Simulation summary

crystal, symmetry, system, functional, remark, result, measured
ordered ZnS0.5Te0.5, P3m1, "+3% uniaxial deformation along [11-20], cell otherwise fixed", MACE-MPA-0 (machine-learned potential), -, lowest optical-branch frequency at the BZ center (negative for an imaginary mode) 32.31 cm⁻¹, -
BaCdAgGe2, I-4m2, -, LDA, -, DOS within ~0.2 eV of EF 0.279 states/eV per atom, -
AgCN, P6mm, -, rev-vdW-DF2, -, elastic constant C44 -0.23 GPa, -
PbAuCl3, Pm, using the AgPbCl3 cell parameters, r2SCAN, -, "average nearest-neighbour interatomic distance 2.404 angstrom; ⟨dNN⟩ (Au site, 5-fold coordination) 3.105 angstrom", -
ordered Mg0.5Zn0.5O, I41/amd, at a pressure of 2.5 GPa, TPSSh, -, computed lowest direct bandgap 4.242 eV, "Mg0.5Zn0.5O (alloy, P63mc): band gap 4.5 eV (film)"
SnHgAgCuS4, I-4, -, r2SCAN, without LO-TO splitting, highest Γ-point phonon frequency 334 cm⁻¹, -
LaZr3, P-6m2, -, r2SCAN, -, cell volume per atom 25.9 Å³ per atom, -
CuMgCsSe2, Cmme, -, rev-vdW-DF2, -, computed lowest direct bandgap 2.207 eV, -
In5NP2As2, R3m, (0001)-plane biaxial strain: -1.6%, HSE06, -, cell volume per atom 24.1 Å³ per atom, -
Au2InSb, Pm, "ε_[010] = -1.5%, uniaxial", HSE06, doubtful: it relaxed to a cell whose proportions differ from the given one's by over 8%, lowest optical-branch frequency at the BZ center (negative for an imaginary mode) 42.74 cm⁻¹, -
HfK2Br6, C2/m, -, r2SCAN, -, heat of formation -1.95 eV/atom, -
Al6RhNi3Nb2, I4mm, at a pressure of 10 GPa, r2SCAN, -, length of lattice vector a 4.022 angstrom; c-axis length 19.19 angstrom; calculated density 6.703 g/cm³; average nearest-neighbour interatomic distance 2.508 angstrom; minimum distance from Ni to its nearest neighbors 2.428 angstrom; longest Ni–X distance (X = first-shell neighbor) 2.494 angstrom, -
WC-type NbN, -, -, optB88-vdW, -, DOS within ~0.2 eV of EF 0.128 states/eV per atom, -
CuCs4Br3, Cmmm, -, PET-MAD-S 1.6+D3(BJ) (machine-learned potential), -, cell volume per atom 47.4 Å³ per atom, -
GaIn5P4As2, P1, -, r2SCAN, -, heat of formation -0.39 eV/atom, -
AgCu2SbS4, I-42m, -, LDA, -, lowest optical-branch frequency at the BZ center (negative for an imaginary mode) 44.26 cm⁻¹, -
MoW2NbSi8, Cmmm, -, MS0, -, cell volume per atom 13.7 Å³ per atom, -
PtGe2, Fm-3m, -, HSE12s, -, lowest optical-branch frequency at the BZ center (negative for an imaginary mode) 167.4 cm⁻¹, -
Pt8Mn, I4/mmm, -, LDA, -, DOS within ~0.2 eV of EF 1.298 states/eV per atom; spin polarisation near the Fermi level 28.92 %; maximum atom-resolved spin moment 3.475 μ_B, -
AlCu2BS4, I-4, (001)-plane biaxial strain: -0.8%, r2SCAN, without LO-TO splitting, highest Γ-point phonon frequency 610 cm⁻¹, -
Bi2O2Se, I4/mmm, -, PET-OMat-S (machine-learned potential), -, lowest optical-branch frequency at the BZ center (negative for an imaginary mode) 28.84 cm⁻¹, -
Zn3TeS2, I212121, -, Stillinger-Weber (force field), without LO-TO splitting, highest Γ-point phonon frequency 473 cm⁻¹, -
Pb2SeTe, P4/nmm, "+2.4% biaxial strain in the (001) plane, other dimensions held", PBEsol, -, lowest optical-branch frequency at the BZ center (negative for an imaginary mode) -50.86 cm⁻¹, -
Ni2Cr, Immm, using the MoNi2 cell parameters, HISS, -, computed band gap Eg 0.00 eV, -
SrCa2Au, P4mm, -, LDA, -, heat of formation -0.42 eV/atom, -
NbBiO4, C2/c, (001)-plane biaxial strain: -1%, r2SCAN, -, computed band gap Eg 2.90 eV, unstrained NbBiO4 (phase not stated): band gap 3.5 eV
ferroelectric TaLiO3, -, (0001)-plane biaxial strain: +3%, r2SCAN, -, cell volume per atom 11.0 Å³ per atom, "unstrained TaLiO3 (R3c): volume 10.57 Å³/atom (293 K, diffraction)"
FeTa3, P4/mmm, -, HSE06, without LO-TO splitting, highest Γ-point phonon frequency 238 cm⁻¹, -
Zn2PS4, I-42m, -, r2SCAN, -, heat of formation -0.45 eV/atom, -
PbZrO4, I-4m2, -, PBEsol, -, cell volume per atom 15.2 Å³ per atom, -
1T-SnSe2, P-3m1, +0.75% uniaxial strain along [1-100], HSE06+D3(BJ), -, computed band gap Eg 1.26 eV, unstrained SnSe2 (P-3m1): band gap 1.05 eV (approximate value)
SnHfS2Se2, Cm, "ε_[001] = -4.5%, uniaxial", rVV10, -, cell volume per atom 24.8 Å³ per atom, -